Simulation summary

Crystal, Symmetry, System, expt., Method, Volume [Å^3/atom]
La2Rh3Ge, R-3m, -4.5% biaxial strain in the (0001) plane, -, vdW-DF3-opt2, 17.9
AlGa2AgLa, #119, -, -, LDA, 19.3
CdMg3O4, #12, -, -, PET-MAD-S 1.6 (machine-learned potential), 10.3
Sn2HfO6, #148, at 2 GPa, -, r2SCAN+D3(BJ)-ATM, 13.0
La2S3, #148, -, La2S3 (Pnma): volume = 25.78 Å³/atom (diffraction), PBEsol, 30.5
Co2Rh3, #139, -, -, PET-OMat-S (machine-learned potential), 12.8
SnSe2, #140, -, SnSe2 (P-3m1): volume = 25.64 Å³/atom (diffraction), optB88-vdW, 26.3
V2PdN, P63/mmc, -, -, PBEsol, 11.3
beta-Ga2O3, -, -, "volume = 10.44 Å³/atom (273 K, diffraction)", PET-OMAD-S (machine-learned potential), 10.6
Pt5Mn, #65, -, -, HSE06, 15.1
Nb2HfTe6, #162, -, -, HSE06+D3(BJ), 24.8
Au6Fr2Se3S, #8, -, -, optPBE-vdW, 32.6
In2PAs, R3m, -, -, GFN1-xTB (tight binding), 27.3
Y4NS3, #139, -, -, BEEF-vdW, 19.9
Cd4MgTe5, #82, -, -, PBEsol, 34.0
PtIr5, #123, -, -, HSE06, 14.2